Simulation summary

Formula; Symmetry; System; experimental value; Functional; Remark; Result
sodium diselenide; Immm, #71; -; NaSe (P-62m): formation enthalpy -194.2 kJ/mol; PBEsol; -; formation enthalpy -0.8 eV atom⁻¹
SrZnO2; R-3m; -; -; LDA; -; conduction-band effective mass 0.49 m₀
Ta2PtAl3; P63/mmc; -; -; SevenNet-l3i5 (machine-learned potential); -; "elastic stiffness coefficient c44 46.08 GPa; VRH Poisson's ratio 0.371; aggregate compressional wave velocity V_P 4.785 km/s; S-wave velocity of the polycrystalline material 2.165 km/s; Debye temperature derived from elastic moduli 290.0 K"
Be2MgTe5Zn2; R3m, #160; -; -; r2SCAN; -; formation enthalpy -0.6 eV atom⁻¹
Cu3Ti; Fm-3m, #225; at the lattice parameters of VCu3; -; r2SCAN; without LO-TO splitting; highest Γ-point phonon frequency 300 1/cm
Bi2Pd; I4/mmm, #139; -; -; PET-OMAD-S (machine-learned potential); -; "shear modulus (VRH average) 14.35 GPa; VRH Young's modulus 39.61 GPa; elastic stiffness coefficient c11 89.38 GPa; elastic stiffness coefficient c12 51.77 GPa; elastic stiffness coefficient c13 38.67 GPa; elastic stiffness coefficient c33 69.03 GPa"
AuPt5; P4/mmm, #123; 5 GPa; -; r2SCAN; -; "unit-cell edge length a 2.792 Å; cell parameter along the c axis 11.81 Å; density ρ 21.15 g/cc; mean nearest-neighbor separation 2.763 Å; shortest Pt–X distance (X in the first shell) 2.754 Å; largest Pt–ligand distance in the first coordination shell 2.849 Å"
CuSn3Sr2; Cm, #8; -; -; rev-vdW-DF2; -; atomic volume 29 Å3/atom
O3Sr; Aea2, #41; +4.5% [100]/[010] shear strain; -; PBEsol; -; "wavenumber of the lowest-lying optical phonon at the Brillouin zone centre (negative if imaginary) 58.06 1/cm; orientationally averaged electronic relative permittivity ε_r,∞ 3.107; static refractive index n(0) averaged over directions 1.763"
ordered Mg0.5Hg0.25Zn0.25S; P3m1, #156; -; -; r²SCAN+D3(BJ); -; static relative permittivity 9
ordered Cd0.5Zn0.5AlInO4; Cm, #8; -; -; r2SCAN; -; formation enthalpy -2.1 eV atom⁻¹
NiPtSi4; R-3m, #166; -; -; PBEsol; -; "wavenumber of the lowest-lying optical phonon at the Brillouin zone centre (negative if imaginary) 75.06 1/cm; ρ_ab (phonon-limited, 300 K) 17.17 μΩ cm; phonon-induced electrical resistivity in the c direction at 300 K 21.44 μΩ cm; electron-phonon mass enhancement parameter λ 0.416; mean free path of electrons at 300 K 8.427 nm"
CuLaO3; R-3c, #167; -0.5% biaxial strain parallel to (10-10); unstrained CuLaO3 (R-3c): volume 11.54 Å³/atom (diffraction); LDA; -; atomic volume 11 Å3/atom
Rb2S2Te; Cmc21, #36; +1% biaxial strain parallel to (001); -; HSE06; -; theoretical min. direct gap 1.983 eV
LiNaSe3Zr; C2/m, #12; -0.8% biaxial strain parallel to (001); -; PBEsol; -; theoretical band gap 0.9 eV
Rh3AsP; I212121; +2.4% biaxial strain in the (100) plane; -; PBEsol; -; atomic volume 15 Å3/atom
CGe3Si4; P3m1, #156; -; -; r²SCAN+rVV10; -; atomic volume 18 Å3/atom
CaI4Tl2; C2/m, #12; uniaxially strained by -3.6% along [010]; -; AM05; -; theoretical band gap 2.4 eV
boron monoselenide; Fm-3m, #225; -; -; HSE06; doubtful: it includes the strain energy of another functional's geometry; formation enthalpy 1.0 eV atom⁻¹
Au3Ag; Pmm2; at 1.5 GPa; -; r2SCAN; without LO-TO splitting; highest Γ-point phonon frequency 154 1/cm
ordered K0.5Rb0.5TlO; Cm, #8; -0.8% biaxial strain parallel to (010); -; PBEsol; -; theoretical band gap 1.1 eV
L12 NbRh3; -; -2% biaxial strain parallel to (111); -; PBEsol; -; "average DOS within approximately ±0.2 eV of the Fermi level 0.529 states/eV per atom; average band velocity magnitude at E_F 5.496 10⁵ m/s; E_strained − E_unstrained 23.52 meV/atom; average in-plane normal stress (+ tensile, − compressive) -13.92 GPa"
Co3GeLa2; R-3m, #166; -; -; PBEsol; -; "average DOS within approximately ±0.2 eV of the Fermi level 0.737 states/eV per atom; shear modulus (VRH average) 24.35 GPa; VRH Young's modulus 68.43 GPa; elastic stiffness coefficient c11 188.5 GPa; elastic stiffness coefficient c12 65.50 GPa; elastic stiffness coefficient c13 94.30 GPa"
Cr2Ti3; R-3m, #166; -; -; LAK; -; average DOS within approximately ±0.2 eV of the Fermi level 0.667 states/eV per atom
ordered Mg0.5Zn0.5S; P3m1, #156; +2.4% biaxial strain parallel to (0001); -; r2SCAN; -; "E_strained − E_unstrained 8.873 meV/atom; average in-plane normal stress (+ tensile, − compressive) 2.764 GPa"
nickel monoboride; Cmcm, #63; -; -; HISS; -; "average DOS within approximately ±0.2 eV of the Fermi level 0.175 states/eV per atom; average band velocity magnitude at E_F 7.407 10⁵ m/s"
AlGaN3Sc; I4mm, #107; 4 GPa; -; HSE06; -; theoretical band gap 1.9 eV
Cd2Fe3Si; R-3m, #166; -; -; r2SCAN; -; magnetic moment 1.3 μB per atom
Al2CuRh2; P3m1, #156; -; -; LDA; -; formation enthalpy -0.5 eV atom⁻¹
As2CaCu4; R-3m, #166; -; -; SOGGA; -; atomic volume 15 Å3/atom
ordered Sn0.5Ge0.5As; I-42d, #122; -; -; HSE06; -; atomic volume 25 Å3/atom
ordered In0.75Ga0.25As0.5Sb0.5; Cm, #8; -; -; SG4; -; formation enthalpy -0.1 eV atom⁻¹